DFT results

* InGaAl2N4 (P-42m): SevenNet-l3i5 (machine-learned potential) V/N 12.1 A^3/atom
* 2H-WSe₂: GGA-PBEsol harmonic average of the effective mass of holes over crystal directions 0.832 m_0; vs expt.: WSe2 (2H (Bernal-stacked) bilayer, P63/mmc): hole mass = 0.38 m_e (few layers, 2 layers, scanning SET compressibility)
* Ba₂SnTiO₆ (Fm3̄m): GGA-PBEsol density ρ 6.673 g/cm^3, mean nearest-neighbour distance 2.166 Å, lattice parameter a 8.117 Å, avg. NN distance at the Sn site (6 neighbors) 2.082 Å
* ordered CuIn₀.₅Al₀.₅O₂ (P3̄m1), under uniaxial strain of +3.6% in the [11̄00] direction: GGA-PBE V/N 12.4 A^3/atom
* C3Si2 (R3m), -3% biaxial strain in the (11-20) plane: LDA (remark: doubtful: the gap is so narrow that the bands may be crossed or inverted) calculated smallest valence-to-conduction band gap at the same k-point 1.864 eV
* Fe₄Co₃Ni (Pmm2): EAM (force field) (remark: without LO-TO splitting) maximum zone-center phonon frequency (no LO-TO splitting) 296 cm⁻¹
* Nd₂FeScO₆ (P4/mmm), fixed La₂FeScO₆ cell: HSE calculated energy band gap 0.00 eV
* TiCrN (Cmmm): PET-OMat-S (machine-learned potential) min. optical phonon freq. at Γ (imag. as negative) 99.35 cm⁻¹